Simulation summary

CaNaRb2F6 (Fm-3m), at 9 gigapascals by DFT-r2SCAN (remark: without LO-TO splitting) -> highest zone-center phonon 536 cm⁻¹
Pb2CdSeTe2 (I-4m2) by DFT (LDA) (remark: without LO-TO splitting) -> highest zone-center phonon 147 cm⁻¹
SrBa3C8 (C2), strained +3.6% in shear between [100] and [010] by DFT-PBEsol (remark: without LO-TO splitting) -> highest zone-center phonon 1865 cm⁻¹
AsSeCl (P3m1), at 4 gigapascals by HSE06+D3 (remark: without LO-TO splitting) -> highest zone-center phonon 303 cm⁻¹
Bi2SrBaO2Te3 (Cm) by DFT-HSE06 (remark: without LO-TO splitting) -> highest zone-center phonon 523 cm⁻¹
PbCd2SSe2 (P-3m1) by DFT-PBEsol (remark: without LO-TO splitting) -> highest zone-center phonon 211 cm⁻¹
InPt2Hf (P4/mmm) by DFT-HSE06 (remark: without LO-TO splitting) -> highest zone-center phonon 163 cm⁻¹
beta-Sn (I4_1/amd), uniaxial strain ε = +0.5% along [001] by GFN1-xTB (tight binding) (remark: without LO-TO splitting) -> highest zone-center phonon 207 cm⁻¹; vs measured: Sn (β-Sn, I41/amd): highest zone-centre phonon = 126.6 cm⁻¹ (Γ5 mode, zero-pressure value of fit to pressure data, Raman spectroscopy)
AuCuBa2O4 (P4/mmm), ε_biax = -3% in the (100) plane, all other strains zero by DFT-HSE06 (remark: without LO-TO splitting) -> highest zone-center phonon 653 cm⁻¹
GaZnMg2Sr (I4mm) by DFT-PBEsol (remark: without LO-TO splitting) -> highest zone-center phonon 244 cm⁻¹
HgZn3SeTe3 (Pmm2) by HISS+SOC (remark: without LO-TO splitting) -> highest zone-center phonon 198 cm⁻¹
Al3ZrHf2 (Cmmm), fixed Hf2ZrIn3 cell by PET-OMat-S (machine-learned potential) (remark: without LO-TO splitting) -> highest zone-center phonon 223 cm⁻¹
SrCsCO3F (P-6m2), biaxially strained by +1.5% in the (11-20) plane by DFT-PBEsol (remark: without LO-TO splitting) -> highest zone-center phonon 1435 cm⁻¹
HgCd2MgTe4 (P-42m), at 3 gigapascals by SG4 (remark: without LO-TO splitting) -> highest zone-center phonon 278 cm⁻¹
Ag8SF6 (R-3) by DFT-HSE06 (remark: without LO-TO splitting) -> highest zone-center phonon 323 cm⁻¹
Al6AgCuTi4 (C2/m) by EAM (force field) (remark: doubtful: it relaxed to a cell whose proportions differ from the given one's by over 8%; without LO-TO splitting) -> highest zone-center phonon 305 cm⁻¹
Ga2PbTe4 (Cccm) by PET-OMat-S (machine-learned potential) (remark: without LO-TO splitting) -> highest zone-center phonon 221 cm⁻¹
Ga4Ti2Lu (I4/mmm), uniaxial strain ε = +3.6% along [001] by DFT-PBEsol (remark: without LO-TO splitting) -> highest zone-center phonon 287 cm⁻¹
CdHgTe2 (P3m1), fixed PbCdTe2 cell by rVV10 (remark: without LO-TO splitting) -> highest zone-center phonon 134 cm⁻¹
Mo2Ta (Cmcm) by EAM (force field) (remark: without LO-TO splitting) -> highest zone-center phonon 244 cm⁻¹
LuHBr2 (P6_3/mmc) by r2SCAN+D3(BJ) (remark: without LO-TO splitting) -> highest zone-center phonon 1171 cm⁻¹
wurtzite BP by DFT-HSE06 (remark: without LO-TO splitting) -> highest zone-center phonon 839 cm⁻¹; vs measured: BP (zinc blende, F-43m): highest zone-centre phonon = 794 cm⁻¹ (300 K, Raman scattering)
AlGaNP (R3m) by DFT-PBEsol (remark: without LO-TO splitting) -> highest zone-center phonon 666 cm⁻¹
Al2Ga2As2PSb (P2) by SevenNet-l3i5 (machine-learned potential) (remark: without LO-TO splitting) -> highest zone-center phonon 372 cm⁻¹